Simulation summary

Calculations on TaMo$_5$N$_6$ (space group C2/m) with WC yield a theoretical band gap E$_g$ of 0.00 eV.
Calculations on H2PbFe2As2O10 (space group C2/m) (spins ferromagnetic) with r2SCAN yield a theoretical band gap E$_g$ of 1.06 eV.
With PBE0@PBE, we obtain for Cs$_2$GeCl$_6$ (space group Fm-3m) (under biaxial strain of -1.5% in the (001) plane) a theoretical band gap E$_g$ of 4.18 eV.
Calculations on Ba$_2$YTaO$_6$ (space group P4/mmm) (-1% uniaxial strain parallel to [110]) with HSE06@PBE yield a theoretical band gap E$_g$ of 4.31 eV. When unstrained Ba2YTaO6 (Fm-3m) is measured, the band gap is 4.6 eV (powder, diffuse reflectance).
With GW (G0W0 from PBE), we obtain for KO$_3$Br (space group R3m) (remark: doubtful: the step to a band edge, which was taken from another method's bands, may not hold here) a theoretical band gap E$_g$ of 6.12 eV.
Calculations on ordered Ga$_{0.5}$Al$_{0.5}$N (space group P3m1) (+1% uniaxial strain parallel to [1-100]) with HSE06@PBE yield a theoretical band gap E$_g$ of 4.15 eV.
With LDA, we obtain for Sr$_2$TiOsS$_6$ (space group I4/m) a theoretical band gap E$_g$ of 0.00 eV.
With PBE, we obtain for cubic SrZrO$_3$ a theoretical band gap E$_g$ of 3.31 eV.
With PBE, we obtain for LaZn2 (space group P6/mmm) (at 1 GPa) a theoretical band gap E$_g$ of 0.00 eV.
With LAK, we obtain for LaNiAl$_2$ (space group Cmmm) a theoretical band gap E$_g$ of 0.00 eV.
With PBE, we obtain for TiPtSi (space group Pnma) (+1.6% (001) biaxial strain, out-of-plane dimension fixed) a theoretical band gap E$_g$ of 0.00 eV.
Calculations on RuNi$_3$Ge$_2$Si$_2$ (space group Pm) (under biaxial strain of -3% in the (001) plane) with LDA (VWN) yield a theoretical band gap E$_g$ of 0.00 eV.
Calculations on TaO$_2$H (space group P4/mmm) with SCAN yield a theoretical band gap E$_g$ of 1.72 eV.
Calculations on TiV$_2$NbO$_8$ (space group Pm) (+1.5% uniaxial strain parallel to [001]) with LDA yield a theoretical band gap E$_g$ of 0.00 eV.
Calculations on RbScRu2O6 (space group I-42m) (on the lattice of KScRu2O6) with WC yield a theoretical band gap E$_g$ of 0.00 eV.
Calculations on AlB$_2$N$_3$ (space group Amm2) with PBE yield a theoretical band gap E$_g$ of 3.07 eV.
With HSE06@PBE, we obtain for K$_6$TaNbSe$_8$ (space group R3) a theoretical band gap E$_g$ of 2.93 eV.
Calculations on SnO (space group Pmn21) with HSE03 yield a theoretical band gap E$_g$ of 1.92 eV. Measurements on SnO (P4/nmm) find a band gap of 0.7 eV (indirect, approximate).
With HSEsol, we obtain for Ti$_3$Si$_3$N$_8$ (space group P-6) a theoretical band gap E$_g$ of 2.97 eV.
With PBEsol+D3(BJ), we obtain for CaZn2P2 (space group P-3m1) (-2% uniaxial strain along [0001]) a theoretical band gap E$_g$ of 0.57 eV.
With r2SCAN+rVV10, we obtain for TaNbSe5 (space group Cmcm) a theoretical band gap E$_g$ of 0.00 eV.
Calculations on InAlAsSb (space group R3m) with PBEsol (remark: doubtful: the gap is so narrow that the bands may be crossed or inverted) yield a theoretical band gap E$_g$ of 0.03 eV.
With PBEsol, we obtain for LuInGa$_2$O$_6$ (space group R3) (cell parameters taken from ScInGa$_2$O$_6$) a theoretical band gap E$_g$ of 2.29 eV.
With RPBE, we obtain for Re$_6$PbGeC$_2$ (space group P4/mmm) a theoretical band gap E$_g$ of 0.00 eV.